Simulation summary

With r2SCAN+rVV10, we obtain for NiMnS<sub>2</sub> [R3m, rhombohedral] a magnetic moment of 0.75 μB/atom.
With DFT (r2SCAN), we obtain for GdAlGeH [P3m1] an average hydrogen binding energy E<sub>b</sub> of -0.06 eV atom⁻¹, a relative volume increase over the lattice with all hydrogen extracted of 5.0 %, a ΔE vs. competing phases (all H extracted) of 14 meV atom⁻¹, an energy above hull after full H removal of 14 meV atom⁻¹ and an average H binding energy of -0.06 eV.
Calculations on BaS2O3 [P-1] with r2SCAN+rVV10 yield a formation energy of -2.00 eV atom⁻¹.
With r2SCAN+rVV10, we obtain for CsHgI<sub>3</sub> [P2<sub>1</sub>/c, monoclinic] a mass density of 5.39 g/cm³ and a cohesive energy of 2.11 eV atom⁻¹.
Calculations on Li<sub>2</sub>WTcO<sub>6</sub> [R3, rhombohedral] with r2SCAN+U yield a formation energy of -2.15 eV atom⁻¹.
Calculations on Nb<sub>3</sub>Ni<sub>5</sub>Sb<sub>5</sub> [I-4m2, tetragonal] with DFT-PBE yield a mass density of 7.45 g/cm³, a formation energy ΔE<sub>cp</sub> relative to the most competing phases of 116 meV atom⁻¹, a cohesive energy of 4.67 eV atom⁻¹ and a N(E<sub>F</sub>) of 0.83 per eV per atom.
Calculations on Cu<sub>9</sub>O<sub>8</sub> [P-1, triclinic] with DFT (r2SCAN) yield a mass density of 5.71 g/cm³, a formation energy ΔE<sub>cp</sub> relative to the most competing phases of 48 meV atom⁻¹ and a cohesive energy of 4.07 eV atom⁻¹.
With r2SCAN+U, we obtain for CsCoO<sub>2</sub> [Pna2<sub>1</sub>, orthorhombic] a volume of 18.1 Å3/atom.
Calculations on Sc<sub>3</sub>TeI<sub>7</sub> [P3m1, trigonal] with vdW-DF-cx yield a formation energy of -1.26 eV atom⁻¹.
With DFT (r2SCAN), we obtain for Pr<sub>2</sub>Ru<sub>2</sub>I [P6<sub>3</sub>/mmc, hexagonal] (remark: 4f moments left out; the magnetic order is undecided) a maximum local magnetic moment of 0.59 μB, a volume magnetization μ<sub>0M</sub> of 0.10 T, a Fermi-level spin polarization magnitude of 10 % and an energetic preference for ferromagnetism over the lowest-lying alternative ordering of 1 meV per magnetic atom.
Calculations on TiPdSn [Pnma, orthorhombic] (treated as non-magnetic) with DFT (r2SCAN) yield a calculated band gap E<sub>g</sub> of 0.00 eV.
With DFT-PBE, we obtain for EuNi<sub>12</sub>B<sub>6</sub> [R-3m, rhombohedral] a mass density of 7.82 g/cm³, a cohesive energy of 5.45 eV atom⁻¹ and a N(E<sub>F</sub>) of 0.62 per eV per atom. Experimentally, EuNi12B6 (R-3m) has a density of 7.84 g/cm³ (SrNi12B6 type, calculated from unit cell, X-ray diffraction).
Calculations on ordered Rb<sub>0.5</sub>K<sub>1.5</sub>S [P-4m2, tetragonal] (element: K) with PBEsol, harmonic yield a softest optical mode frequency at q = 0 in GGA-PBEsol (negative if unstable) of 65 cm^-1, a highest Γ-point phonon frequency without LO-TO splitting (PBEsol) of 184 cm^-1, a minimum phonon wavenumber over wave vectors that double the unit cell (DFT-PBEsol, negative when imaginary) of 37 cm^-1, a largest imaginary phonon frequency from PBEsol (shown as negative, 0 if none) of 0 cm^-1, a PBEsol highest phonon frequency ω<sub>max</sub> of 223 cm^-1 and a mean vibrational frequency calculated with the PBEsol functional of 117 cm^-1.
Calculations on KFeBr3 [Pnma, #62] with r2SCAN+U+rVV10 yield a formation energy of -1.32 eV atom⁻¹.
With hybrid DFT (HSE06), we obtain for MoSiO<sub>5</sub> [P4/n, tetragonal] a calculated minimum direct band gap of 3.88 eV.
With DFT (r2SCAN), we obtain for MnHgSn [P4/nmm, tetragonal] a formation energy of 0.04 eV atom⁻¹.
With DFT (r2SCAN), we obtain for Tl<sub>4</sub>BaSBr<sub>4</sub> [I4/m, tetragonal] a r2SCAN-calculated ε<sub>inf</sub> of 4.51.
With DFT (r2SCAN), we obtain for rock-salt EuSe [Fm-3m] a formation energy of -2.33 eV atom⁻¹. Experiment gives EuSe (Fm-3m) a formation enthalpy of -392.5 kJ/mol, or -2.034 eV/atom.
With PBEsol+U+V (U and V by linear response), we obtain for CoMoCl<sub>6</sub> [C2, monoclinic] (element: Mo) a largest magnetic moment on any atom calculated with PBEsol+U+V of 2.66 μB.
Calculations on Cs2PdCl6 [Fm-3m] with r2SCAN+rVV10 yield a volume of 28.8 Å3/atom.
With hybrid DFT (HSE06), we obtain for Rb<sub>2</sub>FeF<sub>6</sub> [I4/mmm, tetragonal] a volume of 17.7 Å3/atom.
With the Bethe-Salpeter equation (on r2SCAN's bands, from HSE06's gap), we obtain for scheelite-type BaWO<sub>4</sub> [I4<sub>1</sub>/a, tetragonal] (gap: HSE06) a first bright exciton energy (based on the HSE06 gap) of 4.55 eV.
With DFT (r2SCAN), we obtain for ScZrIn<sub>2</sub> [P4/mmm, tetragonal] a mass density of 6.88 g/cm³, a formation energy ΔE<sub>cp</sub> relative to the most competing phases of 2 meV atom⁻¹, a cohesive energy of 4.12 eV atom⁻¹ and a N(E<sub>F</sub>) of 0.57 per eV per atom.
Calculations on clinoenstatite (MgSiO<sub>3</sub>) [P2<sub>1</sub>/c, monoclinic] with r2SCAN0 yield a volume of 10.2 Å3/atom. Measurements on MgSiO3 (P21/c) find a volume of 10.46 Å³/atom (diffraction).
Calculations on LiVO(PO4) [P-1] with r2SCAN+U yield a formation energy of -2.57 eV atom⁻¹.
With DFT-PBE, we obtain for NaZr<sub>4</sub>S<sub>8</sub> [F-43m, cubic] a mass density of 3.42 g/cm³, a formation energy ΔE<sub>cp</sub> relative to the most competing phases of 33 meV atom⁻¹, a cohesive energy of 5.41 eV atom⁻¹ and a N(E<sub>F</sub>) of 0.31 per eV per atom.
With DFT (r2SCAN), we obtain for LiSn [R-3m, rhombohedral] a magnetic moment of 0.00 μB/atom.
Calculations on cubic SrF<sub>2</sub> with a fit to the RPA's screening (on r2SCAN's bands) yield a range-separation parameter of 1.46 Å⁻¹.
Calculations on NaOsO<sub>3</sub> [P2<sub>1</sub>/m, monoclinic] with DFT-PBEsol yield a calculated band gap E<sub>g</sub> of 0.00 eV. As measured, NaOsO3 (Pnma) has a band gap of 0.1 eV (extrapolated to 0 K, by optical conductivity).
With r2SCAN+U, we obtain for Tl<sub>7</sub>Fe<sub>2</sub>F<sub>11</sub> [Amm2, orthorhombic] a formation energy of -2.07 eV atom⁻¹.
Calculations on Cs2CoMnS4 [C2/c] with DFT (r2SCAN) yield a formation energy of -1.06 eV atom⁻¹.
With G0W0 from r2SCAN, we obtain for HgIn2Se4 [I-4] (start: r²SCAN) a lowest direct E<sub>g</sub>^QP (G0W0 from r2SCAN) of 1.64 eV and an energy of the minimum direct gap above E<sub>g</sub> in r²SCAN-based G₀W₀ of 0.00 eV. In experiments on it, the band gap is 1.58 eV (experimental column of Table 2).